{"formula": "Ga1 S1", "sg": "R-3m, no. 166", "xc": "HSE06+D3", "lattice constant a [Å]": 3.592, "lattice constant c [Å]": 23.72, "experiment": "a = 3.605, c = 23.45 Å (3-layer polytype, powder X-ray diffraction)"}
{"formula": "Ba3SiCl2", "sg": "Immm", "xc": "r2SCAN", "lattice constant a [Å]": 4.802, "lattice constant b [Å]": 6.561, "lattice constant c [Å]": 13.89}
{"formula": "Al3 Pd2 Sc3 Si1", "sg": "P-62m, no. 189", "xc": "WC", "density of states within about 0.2 eV of the Fermi level [states/eV per atom]": 0.438}
{"formula": "FeCo2Pt", "sg": "P4/mmm", "case": "neutral Co-on-Pt antisite, 32-atom cell, from the pure elements", "xc": "BEEF-vdW", "remark": "doubtful: it includes the strain energy of another functional's geometry", "formation energy [eV]": 0.48}
{"formula": "Ga2PAs", "case": "(0001) film, about 13 Å thick", "xc": "WC", "work function [eV]": 4.15}
{"formula": "CaH4O2BrCl", "sg": "Cm", "xc": "r2SCAN0", "median energy of the optical transitions [eV]": 11.92}
{"formula": "Cl6 Mn1 Tl1 V1", "sg": "P312, no. 149", "case": "neutral Cu interstitial, 27-atom cell", "xc": "HISS", "net spin moment of the cell [μB]": 22, "largest spin moment on one atom [μB]": 4.614}
{"formula": "Li2CaAg2P2", "sg": "R-3m", "case": "(10-11) surface, 10.9 Å film", "xc": "LDA", "ionization potential [eV]": 3.89}
{"formula": "chalcopyrite ZnGeAs2", "case": "Bi atom occupying a Ge lattice site, 1 in 8", "xc": "HSE06", "remark": "doubtful: it includes the strain energy of another functional's geometry", "substitution energy [eV]": 1.52}
{"formula": "CdC4N2H4Cl2", "sg": "C2/m", "case": "Te substituting for Cl, 1 in 4", "xc": "r2SCAN+D4", "remark": "doubtful: it includes the strain energy of another functional's geometry", "substitution energy [eV]": 3.10}
{"formula": "Zr4PtCu", "sg": "P4/mmm", "xc": "r2SCAN+SOC", "theoretical band gap [eV]": 0.00}
{"formula": "LaCuIn", "sg": "P31m", "case": "Zn substituting for In, 1 in 9", "xc": "r2SCAN", "density of states within about 0.4 eV of the Fermi level [states/eV per atom]": 0.625}
{"formula": "Ge3 Pt1 Te4 Y8", "sg": "R-3m, no. 166", "xc": "BEEF-vdW", "density of states within about 0.4 eV of the Fermi level [states/eV per atom]": 0.434}
{"formula": "Hf1 S3", "sg": "P2_1/m, no. 11", "case": "Zr atom occupying a Hf lattice site, 1 in 12", "xc": "rev-vdW-DF2", "theoretical widest gap near the Fermi level [eV]": 1.170, "theoretical gap between filled and empty levels [eV]": 1.170, "experiment": "undoped Hf1 S3 (ZrSe3 type, P21/m): optical gap 1.95 eV (diffuse reflectance spectroscopy)"}
{"formula": "Si3 Ti2 V1(010) surface", "sg": "Amm2, no. 38", "case": "3.7 Å film", "xc": "r2SCAN", "density of states within about 0.2 eV of the Fermi level [states/eV per atom]": 0.891}
{"formula": "Al5 Co1 Ni2 Ru2(110) surface", "sg": "P4mm, no. 99", "case": "8.3 Å film", "xc": "LDA", "remark": "doubtful: it includes the strain energy of another functional's geometry", "surface energy [J/m2]": 2.45}
{"formula": "As2 In3 P1(100) surface", "sg": "Imm2, no. 44", "case": "6.4 Å film", "xc": "SevenNet-0 (machine-learned potential)", "surface energy [J/m2]": 0.45}
{"formula": "Al1 Ge2 O6 Ta1", "sg": "R3, no. 146", "case": "2D slab, 2 layers", "xc": "HSE06", "theoretical smallest direct gap [eV]": 3.850}
{"formula": "TiS2", "sg": "I41/amd", "case": "Au substituting for Ti, 1 in 8", "xc": "vdW-DF-C09", "remark": "doubtful: it includes the strain energy of another functional's geometry", "substitution energy [eV]": 5.70}
{"formula": "YInAl2N4", "sg": "I-4", "case": "neutral N vacancy, 40-atom cell", "xc": "HSE06", "largest shift of a host atom [Å]": 0.179}
{"formula": "CaGeO3", "sg": "C2/c", "case": "(001) surface, 10.7 Å film", "xc": "LDA", "electron affinity [eV]": 3.16}
{"formula": "Cd3 Mg3 S4 Te2", "sg": "P3m1, no. 156", "case": "neutral Cd-site vacancy (next to 3 S and 1 Te), 48-atom cell", "xc": "PBEsol+D3(BJ)", "theoretical widest gap near the Fermi level [eV]": 0.524, "theoretical gap between filled and empty levels [eV]": 0.000}
{"formula": "MgScNi", "sg": "Cmcm", "case": "(001) surface, 5.7 Å film", "xc": "HSEsol", "remark": "doubtful: it includes the strain energy of another functional's geometry", "surface energy [J/m2]": 1.39}
{"formula": "Cd1 F6 Ni1 Rb2", "sg": "Fm-3m, no. 225", "xc": "DD-r2SCANH", "remark": "not the ground state", "theoretical widest gap near the Fermi level [eV]": 8.178, "theoretical gap between filled and empty levels [eV]": 8.178, "largest spin moment on one atom [μB]": 1.846}
{"formula": "Co1 Mo1 Ni2 Si5", "sg": "Imm2, no. 44", "xc": "r2SCAN", "density of states within about 0.2 eV of the Fermi level [states/eV per atom]": 0.492}
{"formula": "Br4 Cl2 Cs2 Ru1", "sg": "I4/mmm, no. 139", "case": "neutral Cl-site vacancy, 36-atom cell", "xc": "r2SCAN", "mean outward shift of the defect site's first shell of neighbours [Å]": 0.316, "largest shift of a host atom [Å]": 0.316}
{"formula": "Mo4Rh5Zn", "sg": "P4/mmm", "case": "(101) surface, 10.8 Å film", "xc": "r2SCAN", "theoretical band gap [eV]": 0.00}
{"formula": "2H-SnS2", "sg": "P-3m1", "case": "Ge substituting for Sn, 1 in 9", "xc": "PBEsol", "remark": "doubtful: it includes the strain energy of another functional's geometry", "substitution energy [eV]": 0.40}
{"formula": "Mo1 Pd12(001) surface", "sg": "Im-3, no. 204", "case": "11.0 Å film", "xc": "WC", "work function [eV]": 5.00}
{"formula": "Co5 Mo1", "sg": "R-3c, no. 167", "case": "neutral Co-on-Mo antisite defect, 36-atom cell, Mo-rich", "xc": "N12", "remark": "doubtful: it includes the strain energy of another functional's geometry", "formation energy [eV]": 0.19}
{"formula": "alpha-Rb2Te(001) surface", "sg": "Pnma, no. 62", "case": "10.9 Å film", "xc": "BEEF-vdW", "electron affinity [eV]": 2.18, "experiment": "Rb2Te (phase not stated): electron affinity 0.5 eV"}
{"formula": "Ca1 In1 La1 Zn1", "sg": "F-43m, no. 216", "xc": "HSE06", "density of states within about 0.2 eV of the Fermi level [states/eV per atom]": 0.370, "mean Fermi velocity [10⁵ m/s]": 5.852}